Simulation summary

DFT-PBE run on β-MoSi₂ (P6₂22), (0001) facet, film 6.6 angstroms in thickness finished: work function φ = 4.16 eV [measured: MoSi2 (I4/mmm): work function = 4.73 eV]
DFT (LDA) run on ordered W₀.₂₅Mo₀.₇₅Se₀.₂₅Te₁.₇₅ (P3m1), neutral W_Mo (site 3 of 3), 36-site supercell finished: computed largest energy gap near the Fermi level = 0.424 eV, computed highest occupied to lowest unoccupied eigenvalue gap = 0.424 eV
DFT-PBEsol run on In, (001) film, about 13 Å thick, with Zn for the outermost In finished: ⟨d_NN⟩ = 2.881 Å, distance between the outermost atomic planes = 8.858 Å, nearest-neighbour separation between a substitutional atom and the host film = 2.860 Å
WC run on TaNbP2O10 (P4mm) finished: G_H = 70.05 GPa, Young's modulus E in the Hill approximation = 180.8 GPa, highest Γ-point phonon frequency of the simulation cell = 1157 cm^-1, ΔH_mix relative to TaPO₅ (P4/nmm) and NbPO₅ (P4/nmm) = 0.566 meV/atom, Hill-averaged Poisson ratio = 0.290, longitudinal sound velocity v_l (polycrystalline) = 6.927 km/s
PBE+D3(BJ) run on ZrTe₂ (P3̄m1), freestanding sheet, 3 ML finished: density of states within about 0.2 eV of the Fermi energy = 0.325 states/eV per atom
MACE-MPA-0 (machine-learned potential) run on Y₃Ni₂PdAl₃ (P6̄) finished: G_H = 36.81 GPa, Young's modulus E in the Hill approximation = 95.55 GPa, highest Γ-point phonon frequency of the simulation cell = 262.3 cm^-1, ΔH_mix relative to YPdAl (P6̄2m) and YNiAl (P6̄2m) = -2.644 meV/atom, Hill-averaged Poisson ratio = 0.298, longitudinal sound velocity v_l (polycrystalline) = 4.818 km/s
DFT-PBEsol run on CdSnAs₂ (R3̄m), neutral Cdᵢ, 28 atoms per supercell, pure elements as reference finished: E_f = 1.00 eV
r2SCANh+D4 run on In₈O₁₁N (P1), near pair finished: cell spin magnetic moment = 2 μB, largest local magnetic moment (spin contribution) = 0.761 μB
DFT-PBE run on BiSbI₆, freestanding sheet finished: conduction band minimum below the vacuum level = 4.03 eV
DFT-PBE run on GaSb (I-4m2), (100) surface, 16.6 Å film finished: ⟨d_NN⟩ = 2.851 Å, film thickness (nucleus to nucleus) = 14.32 Å, closest atom–atom distance = 2.829 Å
r2SCAN+rVV10 run on L12 Pt₃Zn, (1 1 1) facet, film 8.9 angstroms in thickness finished: computed band gap = 0.00 eV
PBE0@PBE run on B1 PbSe, (0 0 1) facet, film 15.4 angstroms in thickness finished: ionisation energy = 5.05 eV
DFT-r2SCAN run on In₅GaAs₆ (Cm) finished: a = 18.59 Å, b = 4.269 Å, cell parameter along the c axis = 8.545 Å, ρ = 5.501 g/cm3, ⟨d_NN⟩ = 2.581 Å, conventional-cell β = 103.3 °
WC run on Ga4P3As (P3m1), Se substituting for As, 1 in 4 finished: computed largest energy gap near the Fermi level = 0.867 eV, computed highest occupied to lowest unoccupied eigenvalue gap = 0.000 eV [measured: GaP0.75As0.25 (alloy, F-43m): band gap = 2.12 eV (300 K, indirect, single-crystal epitaxial film, optical measurement)]
GFN1-xTB (tight binding) run on 3R-MoS₂ (remark: doubtful: it relaxed to a cell whose proportions differ from the given one's by over 8%) finished: bulk modulus B = 53 GPa [measured: bulk modulus = 49 GPa (3-layer polytype, powder, 300 K, synchrotron X-ray diffraction)]
DFT (LDA) run on Co, slab cut parallel to the (0001) plane, approximately 10 Å thick finished: density of states within about 0.2 eV of the Fermi energy = 0.989 states/eV per atom, spin polarization around the Fermi energy = -53.47 %, largest local magnetic moment (spin contribution) = 1.633 μB